Calculated properties

Within r2SCAN+rVV10, Hf2Cl7 in C2 is found to have a low-frequency dielectric constant of 9.2. LaGaO3 in Imma was studied in r2SCAN, where its low-frequency dielectric constant equals 28.0. Experiment gives LaGaO3 (Pnma) a static permittivity of 25 (single crystal). Within r2SCAN, Ca6ZrO8 in Fm-3m is found to have a low-frequency dielectric constant of 12.8. Within r2SCAN, K2ZrAs2O6 in R-3m is found to have a low-frequency dielectric constant of 15.5. CrVO4-type gallium phosphate was studied in r2SCAN, where its low-frequency dielectric constant equals 9.9. In experiments on GaPO4 (alpha-quartz type, P3121), the static permittivity is 6.1 (single crystal, in the basal plane, 298 K, unclamped, at 1 kHz). Within r2SCAN, Hg3Se2Cl2 in I2_13 is found to have a low-frequency dielectric constant of 16.7. In2GaAlP4 in I-4 was studied in r2SCAN, where its low-frequency dielectric constant equals 11.6. Within r2SCAN+rVV10, MoO3 in P21 is found to have a low-frequency dielectric constant of 19.2. Experiment gives MoO3 (Pnma) a static permittivity of 35 (298 K). Na2BeSiO4 in I-4 was studied in HSE06, where its low-frequency dielectric constant equals 7.7. Cs2SnF6 (cesium hexafluorostannate) in P-3m1 was studied in HSE06, where its low-frequency dielectric constant equals 7.9. PbZnS2 in Pnma was studied in r2SCAN, where its low-frequency dielectric constant equals 14.4. Within r2SCAN, Na3TaO4 (sodium orthotantalate) in I-43m is found to have a low-frequency dielectric constant of 10.8. Within r2SCAN, CaCo2PtO6 in Cmcm is found to have a low-frequency dielectric constant of 9.1. Within r2SCAN, NiSi3P4 in P-43m is found to have a low-frequency dielectric constant of 20.5. Within r2SCAN+rVV10, RbAu3Se2 in P-3m1 is found to have a low-frequency dielectric constant of 9.3. RbSbP2S6 in P2_1 was studied in r2SCAN+rVV10, where its low-frequency dielectric constant equals 18.5. Al2SeS4 in I4/m was studied in r2SCAN+rVV10, where its low-frequency dielectric constant equals 21.6. ScOF (scandium oxyfluoride) in Imma was studied in r2SCAN, where its low-frequency dielectric constant equals 9.5. NaICl4 in I4/mcm was studied in r2SCAN+rVV10, where its low-frequency dielectric constant equals 11.2. Rb2Te2 in P-62m was studied in r2SCAN+rVV10, where its low-frequency dielectric constant equals 5.8. BiB3O6 (bismuth triborate) in R3 was studied in r2SCAN, where its low-frequency dielectric constant equals 7.0. As measured, BiB3O6 (α, C2) has a static permittivity of 12 (single crystal, 298 K, eps11 component, constant stress, impedance method). BaNdO(BO3) in P-62m was studied in r2SCAN, where its low-frequency dielectric constant equals 17.7. LiSr3TaO6 in R-3c was studied in HSE06, where its low-frequency dielectric constant equals 23.0. alpha-quartz GeO2 in P3121 was studied in r2SCAN, where its low-frequency dielectric constant equals 5.9. In experiments on GeO2 (P42/mnm), the static permittivity is 14.5 (single crystal, in the basal plane, infrared reflectance). ThTi2O6 (thorium titanate) in C2/m was studied in r2SCAN, where its low-frequency dielectric constant equals 31.2. HgPtSeS in P21 was studied in r2SCAN+rVV10, where its low-frequency dielectric constant equals 14.3. LiBiO3 (lithium bismuthate) in R-3 was studied in r2SCAN, where its low-frequency dielectric constant equals 13.3. Li2BaGeSe4 in I-42m was studied in r2SCAN, where its low-frequency dielectric constant equals 9.2. Within r2SCAN, Li10Sc3TeBr17 in P2/m is found to have a low-frequency dielectric constant of 16.4. Ca2YAgSe4 in Cmmm was studied in r2SCAN+rVV10, where its low-frequency dielectric constant equals 19.7. RbVB2O6 in Pmn2_1 was studied in r2SCAN, where its low-frequency dielectric constant equals 9.6. Within r2SCAN+rVV10, Ba4OBr3Cl3 in P63mc is found to have a low-frequency dielectric constant of 7.9.